compound	symmetry	system	functional	remark	result	measured
O10Ta3V	Pm, no. 6	(001) in-plane biaxial strain of +1.6%, no out-of-plane cell relaxation	GGA-PBE	-	E(ε) − E(0) 6.647 meV/atom; average in-plane normal stress (+ tensile, − compressive) 4.966 GPa	-
Ga2GeSb2Te7	P3m1, no. 156	-	rVV10	-	enthalpy of formation -0.12 eV/atom	-
potassium lutetium sulfide (KLuS2)	R-3m, no. 166	-	GGA-PBEsol	-	directionally averaged hole effective mass (harmonic mean) 0.474 mₑ	-
Mg2ScTa	Pmm2, no. 25	(001) in-plane biaxial strain of -2%	vdW-DF2	-	electronic density of states near the Fermi level (within about 0.2 eV) 0.988 states/eV per atom	-
Sn2SiGeO8	Immm	-	MACE-MPA-0 (machine-learned potential)	-	enthalpy of formation -1.97 eV/atom	-
W2SSe3	-	sheet, +2% uniaxial strain in its plane, at right angles to a shortest lattice vector	PW91	-	CBM effective mass 0.32 mₑ	-
NbN	Fm-3m	-	GGA-PBEsol	without LO-TO splitting	highest optical phonon frequency at Γ 406 1/cm	-
PtReS4	P2/m, no. 10	constrained to the PtReSe4 lattice	optB88-vdW	-	electronic density of states near the Fermi level (within about 0.2 eV) 0.680 states/eV per atom	-
ordered GaSe0.5S0.5	R3m, no. 160	at 3 GPa	PET-OMat-S+D3(BJ) (machine-learned potential)	-	average volume per atom 21.3 Å3/atom	-
CrFeGe	P63/mmc, no. 194	-	PET-OMat-S (machine-learned potential)	without LO-TO splitting	highest optical phonon frequency at Γ 282 1/cm	-
ordered PbZr0.5Ti0.5O3	Pmm2, no. 25	-	LDA	-	a-axis lattice constant 3.982 Å; unit-cell parameter b 7.885 Å; length of lattice vector c 4.205 Å; mass density 8.170 g/cm³; mean nearest-neighbor separation 2.026 Å	-
CrMoN2	P-3m1, no. 164	(11-20) in-plane biaxial strain of -0.75%	MACE-MPA-0 (machine-learned potential)	-	average volume per atom 9.2 Å3/atom	-
B4Ga6Ni2O17	Cm, no. 8	-	PBE+U	-	average volume per atom 12.4 Å3/atom	-
CdZnSeTe	R3m	-	MACE-MPA-0 (machine-learned potential)	-	average volume per atom 30.0 Å3/atom	-
Na3PS4	I-43m	+4.5% uniaxial strain along [111]	GGA-PBEsol	-	a-axis lattice constant 6.936 Å; mass density 2.278 g/cm³; mean nearest-neighbor separation 2.334 Å; smallest first-neighbour distance of sulfur 2.058 Å; d_max from S to its first coordination shell 2.077 Å; mean transverse normal strain -1.928 %	unstrained Na3PS4 (I-43m): a = 6.978 Å (powder); unstrained Na3PS4 (cubic, I-43m): density 2.2 g/cm³ (approximate value)
Br2IK3	I4/mmm, no. 139	-	MACE-MPA-0 (machine-learned potential)	-	enthalpy of formation -1.79 eV/atom	-